{"formula": "InI", "sg": "Cmcm", "case": "sheet, 3 layers", "xc": "DFT-LDA", "electron affinity [eV]": 3.46}
{"formula": "InGaS2", "case": "neutral gallium monovacancy (V(Ga)) in a sheet, 36-atom cell", "xc": "HSE06 hybrid DFT", "remark": "doubtful", "electron affinity [eV]": 6.36}
{"formula": "Tl5InI6", "case": "two-dimensional (2D) nanosheet", "xc": "r2SCAN meta-GGA", "remark": "doubtful", "electron affinity [eV]": 2.38}
{"formula": "tetragonal BiYO2Te(100) surface", "sg": "No. 107", "case": "7.8 Å film", "xc": "HSE06@PBE", "electron affinity [eV]": 2.34}
{"formula": "tetragonal Ga2PAs(100) surface", "sg": "No. 115", "case": "17.7 Å film", "xc": "PBEsol+D3", "electron affinity [eV]": 4.07}
{"formula": "ZnO (zinc(II) oxide)", "case": "(11-20) surface plane, 8.2 Å film", "xc": "DFT-LDA", "electron affinity [eV]": 5.22, "expt.": "electron affinity = 4.38 eV ((11-20) face)"}
{"formula": "tetragonal YScN2(110) surface", "sg": "No. 123", "case": "9.5 Å film", "xc": "DFT (PBE)", "electron affinity [eV]": 3.01}
{"formula": "WSeS (tungsten sulfide selenide)", "case": "two-dimensional (2D) nanosheet", "xc": "DFT (PBE)", "remark": "doubtful", "electron affinity [eV]": 3.28}
{"formula": "rhombohedral Al4P2AsSb(11-20) surface", "sg": "No. 160", "case": "6.1 Å film", "xc": "revTPSS", "electron affinity [eV]": 5.03}
{"formula": "zinc blende gallium(III) nitride(110) surface", "case": "6.4 Å film", "xc": "DFT (PBE)", "electron affinity [eV]": 4.06, "expt.": "GaN (wurtzite, P63mc): electron affinity = 4.2 eV"}
{"formula": "AlInO3", "sg": "R3c", "case": "(11-20) surface, 7.7 Å film", "xc": "DFT (PBEsol)", "electron affinity [eV]": 4.85}
{"formula": "monoclinic Zn5S3Te2(100) surface", "sg": "No. 5", "case": "8.9 Å film", "xc": "DFT (PBE)", "electron affinity [eV]": 3.77}
{"formula": "monoclinic SnGe2Te3(010) surface", "sg": "No. 8", "case": "8.5 Å film", "xc": "DFT (PBE)", "electron affinity [eV]": 3.96}
{"formula": "orthorhombic BaZnF4 (barium zinc fluoride)", "sg": "No. 36", "case": "(010) surface plane, 14.6 Å film", "xc": "r2SCAN meta-GGA", "electron affinity [eV]": 2.13}
{"formula": "trigonal Ga2PSb(11-20) surface", "sg": "No. 156", "case": "4.1 Å film", "xc": "DFT (PBEsol)", "electron affinity [eV]": 3.88}
{"formula": "SiC", "sg": "Cm", "case": "(010) surface, 5.8 Å film", "xc": "DFT (PBEsol)", "electron affinity [eV]": 4.70, "expt.": "SiC (4H, P63mc): electron affinity = 3.8 eV (approximate value)"}